Calculated properties

With r2SCAN meta-GGA, we obtain for orthorhombic NaSCN (Pnma, #62) a calculated band gap of 4.58 eV.
Calculations on monoclinic RbOH (P21/m, #11) with HSE06 hybrid DFT yield a calculated band gap of 4.93 eV.
Calculations on Ge3As2P (C2/m) with r2SCAN+rVV10 yield a calculated band gap of 0.65 eV.
Calculations on monoclinic H5IO6 (P21/c, #14) with r2SCAN+rVV10 yield a calculated band gap of 3.37 eV.
With r2SCAN meta-GGA, we obtain for PrFeCo4 (P-6m2) (remark: 4f levels left out) a calculated band gap of 0.00 eV.
Calculations on tetragonal ZnGa2SiAs4 (I-42m, #121) with HSE06 hybrid DFT yield a calculated band gap of 1.68 eV.
With HSE06 hybrid DFT, we obtain for tetragonal Ba3SiO5 (I4/mcm, #140) a calculated band gap of 5.04 eV.
With r2SCAN meta-GGA, we obtain for hexagonal MnCoGe (P63mc, #186) a calculated band gap of 0.00 eV.
With HSE06 hybrid DFT, we obtain for defect chalcopyrite ZnIn2Te4 a calculated band gap of 1.73 eV. In the lab, it shows a band gap of 1.4 eV (indirect, photoconductivity).
Calculations on monoclinic YZrF7 (P21, #4) with HSE06 hybrid DFT yield a calculated band gap of 8.42 eV.
Calculations on monoclinic CaAl2O4 (P21/m, #11) with DD-RSH-CAM yield a calculated band gap of 8.80 eV.
Calculations on Bi3ScO6 (Ia-3) (start: r²SCAN) with GW (G0W0@r2SCAN) yield a calculated band gap of 3.51 eV.
With HSE06 hybrid DFT, we obtain for triclinic Te2O3F2 (P-1, #2) a calculated band gap of 4.66 eV.
With HSE06 hybrid DFT, we obtain for orthorhombic Cs2CuTaSe4 (Fddd, #70) a calculated band gap of 2.88 eV.
Calculations on n = 2 Ruddlesden–Popper Sr3Ti2O7 with HSE06 hybrid DFT yield a calculated band gap of 3.44 eV. When it is measured, the band gap is 3.22 eV (powder, photoelectrochemical photocurrent spectrum).
Calculations on tetragonal Cd2MnTe3 (I-4m2, #119) with r2SCAN+rVV10 yield a calculated band gap of 1.72 eV.